DFT results

When Pd13Te2 (space group P-1) is calculated with Meep, on r2SCAN, the contrast of the mask's dense lines is 96.1 % and the mask's difference in best focus between two pitches is 8.2 nm.

When Sr8P5I (space group I-4) is calculated with r2SCAN+rVV10, the net moment is 0.00 μB per atom.

When Cu₆MnTaS₈ (space group F-43m) is calculated with DFT-r2SCAN, the energy of formation is -0.59 eV per atom.

We ran DFT-r2SCAN on Ca3CdO4 (space group Imm2) and found that its lattice thermal conductivity along a at 300 K by the Boltzmann equation in r2SCAN is 11.53 W/(m K), its lattice thermal conductivity along b at 300 K by the Boltzmann equation in r2SCAN is 18.53 W/(m K), its lattice thermal conductivity along c at 300 K by the Boltzmann equation in r2SCAN is 8.79 W/(m K), its free path beyond which half of the heat is carried at 300 K by the Boltzmann equation in r2SCAN is 85.2 nm, its mean lattice thermal conductivity with one isotope of each element at 300 K by the Boltzmann equation in r2SCAN is 13.15 W/(m K) and its share of the heat-carrying phonons' scattering that is by four-phonon collisions in r2SCAN at 300 K is 8.85 %.

We ran r2SCAN, from the Fermi surface on Ti₄N (space group Cmmm) and found that its mean plasma frequency is 2.72 eV.

We ran r2SCAN+rVV10 on Cs₂S₃ (space group Cmc2₁) and found that its net moment is 0.00 μB per atom.

Experimentally, Ca6Al7O16 (I-43d) has a volume of 14.79 Å³/atom (diffraction). We ran DFT-r2SCAN on C12A7 electride (Ca₆Al₇O₁₆) and found that its volume is 14.9 Å³ per atom.

When Zr₃GaO (space group Cmcm) is calculated with DFT-r2SCAN, the bulk modulus is 153 GPa.

When AlGeTe (space group R-3m) is calculated with DFT-r2SCAN, the electronic permittivity by r2SCAN is 8.60.

We ran DFT-r2SCAN on HfZr₅N₃ (space group Cmmm) and found that its volume is 16.0 Å³ per atom.

When Mg₂HgSe₃ (space group Cc) is calculated with r2SCAN+rVV10, the net moment is 0.00 μB per atom.

When RbCrF6 (space group R-3) is calculated with r2SCAN+U, the energy of formation is -2.62 eV per atom.

When Ga2GeTe (space group I-42d) is calculated with DFT-r2SCAN, the lattice thermal conductivity along a at 300 K by the Boltzmann equation in r2SCAN is 10.12 W/(m K), the lattice thermal conductivity along b at 300 K by the Boltzmann equation in r2SCAN is 10.12 W/(m K), the lattice thermal conductivity along c at 300 K by the Boltzmann equation in r2SCAN is 9.18 W/(m K), the free path beyond which half of the heat is carried at 300 K by the Boltzmann equation in r2SCAN is 90.8 nm, the mean lattice thermal conductivity with one isotope of each element at 300 K by the Boltzmann equation in r2SCAN is 10.09 W/(m K) and the share of the heat-carrying phonons' scattering that is by four-phonon collisions at 300 K by the Boltzmann equation in r2SCAN is 10.0 %.

When Ba₂Co(SO₃)₃ (space group P-1) is calculated with Boltzmann equation in r2SCAN+U (remark: without scattering by spins), the ratio of the lattice thermal conductivity in r2SCAN+U at 300 K in the best direction to that in the worst is 1.51, the lattice thermal conductivity in r2SCAN+U at 300 K in the worst direction is 0.85 W/(m K) and the mean lattice thermal conductivity at 300 K by the Boltzmann equation in r2SCAN+U is 1.07 W/(m K).

We ran DFT-HSE06 on scheelite-type EuMoO₄ (remark: without scattering by spins) and found that its lattice thermal conductivity along a at 300 K by the Boltzmann equation in HSE06 is 2.98 W/(m K), its lattice thermal conductivity along b at 300 K by the Boltzmann equation in HSE06 is 2.98 W/(m K), its lattice thermal conductivity along c at 300 K by the Boltzmann equation in HSE06 is 2.51 W/(m K), its mean lattice thermal conductivity with one isotope of each element at 300 K by the Boltzmann equation in HSE06 is 2.86 W/(m K) and its lattice thermal conductivity in its best direction at 300 K by the Boltzmann equation in HSE06 is 2.98 W/(m K).

We ran Boltzmann equation in the hybrid HSE06 on MnSb₄O₁₂ (space group P2) (temperature: 300) and found that its mean width of the phonons, as a share of their frequency, at 300 K by the Boltzmann equation in HSE06 is 1.74 % and its share of the lattice thermal conductivity that is tunnelling between modes at 300 K by the Boltzmann equation in HSE06 is 4.92 %.